* O<sub>8</sub>Ti<sub>3</sub>V (C2/m, No. 12), ε<sub>biax</sub> = +0.75% in the (100) plane: DFT-PBEsol lattice constant a 9.070 Å, lattice constant b 5.870 Å, lattice constant c 4.612 Å, density 4.362 g/cm³, mean distance to the nearest neighbour 1.927 Å, shortest distance from Ti to its first shell of neighbours 1.936 Å
* NiCo3Si8 (Cmmm), +0.8% biaxial strain in the (010) plane: DFT-PBE lattice constant a 7.645 Å, lattice constant b 10.64 Å, lattice constant c 3.826 Å, density 4.908 g/cm³, mean distance to the nearest neighbour 2.318 Å, shortest distance from Co to its first shell of neighbours 2.313 Å
* Bi<sub>2</sub>GaIn (R3m, No. 160): DFT (LDA) lattice constant a 4.564 Å, lattice constant c 22.45 Å, density 7.409 g/cm³, mean distance to the nearest neighbour 2.757 Å, shortest distance from In to its first shell of neighbours 2.844 Å, longest distance from In to its first shell of neighbours 2.877 Å
* Cd<sub>6</sub>S<sub>3</sub>Se<sub>2</sub>Te (Cm, No. 8), uniaxial [001] strain of -0.5%: DFT-PBEsol lattice constant a 15.77 Å, lattice constant b 4.275 Å, lattice constant c 10.09 Å, density 5.347 g/cm³, mean distance to the nearest neighbour 2.568 Å, shortest distance from Se to its first shell of neighbours 2.613 Å
* SrMgH4 (Cmc21), at 2 GPa: DFT-PBE lattice constant a 3.931 Å, lattice constant b 13.27 Å, lattice constant c 5.498 Å, density 2.687 g/cm³, mean distance to the nearest neighbour 1.984 Å; vs experiment: SrMgH4 (Cmc21): a = 3.966, b = 13.685, c = 5.575 Å (295 K, neutron powder diffraction, on the paper's own axes)
* MoS<sub>4</sub>Sn, sheet: DFT-PBE lattice constant a 3.346 Å, lattice constant b 6.312 Å, mean distance to the nearest neighbour 2.459 Å, height between the outermost atoms 3.139 Å
* delta-GaSe (P63mc), -1.2% biaxial strain in the (0001) plane: PBE+D3(BJ) lattice constant a 3.726 Å, lattice constant c 32.04 Å, density 5.128 g/cm³, mean distance to the nearest neighbour 2.452 Å, shortest distance from Se to its first shell of neighbours 2.462 Å, longest distance from Se to its first shell of neighbours 2.462 Å; vs experiment: unstrained GaSe (4-layer polytype, P63mc): a = 3.755, c = 31.99 Å (crystal structure determination); unstrained GaSe (hexagonal (lamellar)): density = 5.01 g/cm³
* Mo<sub>3</sub>W (R-3m, No. 166), uniaxial [1-100] strain of +1.2%: DFT-PBE lattice constant a 9.033 Å, lattice constant c 2.735 Å, density 12.25 g/cm³, mean distance to the nearest neighbour 2.735 Å, shortest distance from W to its first shell of neighbours 2.735 Å, longest distance from W to its first shell of neighbours 2.773 Å
* K<sub>4</sub>MnNaO<sub>4</sub> (Pmmn, No. 59): PBE+U lattice constant a 7.922 Å, lattice constant b 8.246 Å, lattice constant c 5.986 Å
* Cd2P2O7 (C2/m), at 3 GPa: DFT-r2SCAN lattice constant a 6.785 Å, lattice constant b 8.837 Å, lattice constant c 4.568 Å, density 4.926 g/cm³, mean distance to the nearest neighbour 1.650 Å, mean distance from the Cd site to its 6 nearest neighbours 2.283 Å; vs experiment: Cd2P2O7 (P-1) at ambient pressure: density = 4.965 g/cm³
* AlAsBN (Pmm2, No. 25), external pressure of 8 GPa: DFT-PBEsol lattice constant a 2.674 Å, lattice constant b 3.535 Å, lattice constant c 4.879 Å, density 4.562 g/cm³, mean distance to the nearest neighbour 1.791 Å, shortest distance from N to its first shell of neighbours 1.554 Å
* BiClPbZn (P-6m2, No. 187), ε<sub>biax</sub> = -1% in the (0001) plane: rev-vdW-DF2 lattice constant a 3.481 Å, lattice constant c 20.79 Å, density 7.870 g/cm³, mean distance to the nearest neighbour 2.868 Å, shortest distance from Zn to its first shell of neighbours 2.331 Å, longest distance from Zn to its first shell of neighbours 2.443 Å
* RbKHgO2 (I4mm), +1.2% uniaxial strain along [001]: DFT-PBE lattice constant a 4.111 Å, lattice constant c 14.46 Å, density 4.855 g/cm³, mean distance to the nearest neighbour 2.321 Å, shortest distance from O to its first shell of neighbours 2.006 Å, longest distance from O to its first shell of neighbours 2.006 Å
* sodium tetrafluoroaurate(III) (I4/mcm, No. 140), ε<sub>biax</sub> = -1% in the (110) plane: DFT-PBE lattice constant a 5.796 Å, lattice constant c 10.59 Å, density 5.529 g/cm³, mean distance to the nearest neighbour 2.051 Å, shortest distance from Na to its first shell of neighbours 2.488 Å, longest distance from Na to its first shell of neighbours 2.506 Å; vs experiment: unstrained NaAuF4 (I4/mcm): a = 5.64, c = 10.49 Å (diffraction); unstrained NaAuF4 (KBrF4 type, I4/mcm): density = 5.88 g/cm³ (powder, X-ray density)
* La5YO9 (P3m1): DFT-PBE lattice constant a 3.898 Å, lattice constant c 18.39 Å, density 6.362 g/cm³, mean distance to the nearest neighbour 2.402 Å
* ZrPtGe (F-43m), at 4 GPa: DFT-PBEsol lattice constant a 6.085 Å, density 10.58 g/cm³, mean distance to the nearest neighbour 2.635 Å, shortest distance from Zr to its first shell of neighbours 2.635 Å, longest distance from Zr to its first shell of neighbours 2.635 Å, change in volume -2.352 %
* HfNb<sub>3</sub>O<sub>8</sub> (Immm, No. 71), ε<sub>biax</sub> = +1.2% in the (010) plane: DFT-r2SCAN lattice constant a 6.129 Å, lattice constant b 6.773 Å, lattice constant c 7.049 Å, density 6.642 g/cm³, mean distance to the nearest neighbour 2.033 Å, shortest distance from O to its first shell of neighbours 1.980 Å
* C<sub>2</sub>Cr<sub>2</sub>Mn<sub>5</sub>Sm (Cmmm, No. 65): DFT-PBE lattice constant a 12.32 Å, lattice constant b 13.25 Å, lattice constant c 2.783 Å
* hcp Pt (P63/mmc), +1.5% biaxial strain in the (0001) plane: DFT-PBEsol lattice constant a 2.769 Å, lattice constant c 4.615 Å, density 21.15 g/cm³, mean distance to the nearest neighbour 2.769 Å, shortest distance from Pt to its first shell of neighbours 2.769 Å, longest distance from Pt to its first shell of neighbours 2.807 Å; vs experiment: unstrained Pt (fcc, Fm-3m): density = 21.4 g/cm³ (293 K)
* FeO<sub>6</sub>Rh<sub>3</sub> (Cmmm, No. 65): PBE+U lattice constant a 7.204 Å, lattice constant b 10.11 Å, lattice constant c 3.091 Å
* CNV<sub>2</sub> (P4/mmm, No. 123), ε<sub>biax</sub> = -1.6% in the (110) plane: DFT-PBE lattice constant a 2.913 Å, lattice constant c 4.074 Å, density 6.147 g/cm³, mean distance to the nearest neighbour 2.035 Å, shortest distance from N to its first shell of neighbours 2.035 Å, longest distance from N to its first shell of neighbours 2.084 Å
* GeO<sub>6</sub>SiTi (P2, No. 3), uniaxial [001] strain of -2.4%: DFT-r2SCAN lattice constant a 5.272 Å, lattice constant b 6.002 Å, lattice constant c 5.292 Å, density 2.732 g/cm³, mean distance to the nearest neighbour 1.674 Å, shortest distance from O to its first shell of neighbours 1.612 Å
* RuNiGe2 (P21): DFT-PBEsol lattice constant a 4.697 Å, lattice constant b 4.756 Å, lattice constant c 4.736 Å, density 9.577 g/cm³, mean distance to the nearest neighbour 2.422 Å, β of the conventional cell 90.10 °
* Al<sub>3</sub>As<sub>2</sub>P (Cmc2<sub>1</sub>, No. 36), uniaxial [010] strain of +3%: DFT-PBEsol lattice constant a 11.75 Å, lattice constant b 7.055 Å, lattice constant c 6.461 Å, density 3.245 g/cm³, mean distance to the nearest neighbour 2.407 Å, shortest distance from P to its first shell of neighbours 2.379 Å
* C14 Mg<sub>2</sub>Sr (P6<sub>3</sub>/mmc, No. 194): DFT-PBE lattice constant a 6.507 Å, lattice constant c 10.25 Å, density 2.408 g/cm³, mean distance to the nearest neighbour 3.351 Å, shortest distance from Mg to another atom 3.180 Å; vs experiment: a = 6.439, c = 10.494 Å (MgZn2 type (C14))
* β-YDS (C2/m, No. 12): DFT-PBEsol lattice constant a 6.858 Å, lattice constant b 8.965 Å, lattice constant c 4.737 Å, density 4.030 g/cm³, mean distance to the nearest neighbour 1.745 Å, β of the conventional cell 101.8 °; vs experiment: a = 6.9, b = 8.98, c = 4.72 Å (on the paper's own axes), density = 4.02 g/cm³ (β, theoretical (X-ray) density)
* Ge<sub>3</sub>N<sub>8</sub>Si<sub>3</sub> (Imm2, No. 44), ε<sub>biax</sub> = +3% in the (001) plane: DFT (LDA) lattice constant a 5.761 Å, lattice constant b 5.787 Å, lattice constant c 7.752 Å, density 5.322 g/cm³, mean distance to the nearest neighbour 1.854 Å, shortest distance from Ge to its first shell of neighbours 1.863 Å
* Fe<sub>12</sub>P<sub>7</sub>Ti<sub>2</sub> (P-6, No. 174): DFT-PBE lattice constant a 8.786 Å, lattice constant c 3.542 Å
* Al<sub>5</sub>GaN<sub>6</sub> (P-6m2, No. 187): DFT-r2SCAN lattice constant a 3.295 Å, lattice constant c 12.69 Å, density 4.017 g/cm³, mean distance to the nearest neighbour 1.903 Å
* Cu<sub>4</sub>RbTe<sub>3</sub> (P4/mmm, No. 123), ε<sub>biax</sub> = +3% in the (001) plane: DFT-r2SCAN lattice constant a 4.317 Å, lattice constant c 10.47 Å, density 6.149 g/cm³, mean distance to the nearest neighbour 2.752 Å, shortest distance from Cu to its first shell of neighbours 2.595 Å, longest distance from Cu to its first shell of neighbours 3.053 Å
* C54 titanium disilicide, ε<sub>biax</sub> = -2.4% in the (010) plane: DFT-PBE lattice constant a 4.691 Å, lattice constant b 8.302 Å, lattice constant c 8.352 Å, density 4.250 g/cm³, mean distance to the nearest neighbour 2.486 Å, shortest distance from Ti to its first shell of neighbours 2.500 Å; vs experiment: TiSi2 (Fddd): a = 4.8, b = 8.268, c = 8.552 Å (diffraction, on the paper's own axes); unstrained TiSi2 (orthorhombic, Fddd): density = 4150 kg/m³, or 4.15 g/cm³
* Al<sub>2</sub>Ge<sub>3</sub>N<sub>8</sub>Zn<sub>3</sub> (Cmm2, No. 35), external pressure of 2.5 GPa: DFT-PBEsol lattice constant a 6.346 Å, lattice constant b 6.351 Å, lattice constant c 8.843 Å, density 5.405 g/cm³, mean distance to the nearest neighbour 1.850 Å, shortest distance from N to its first shell of neighbours 1.784 Å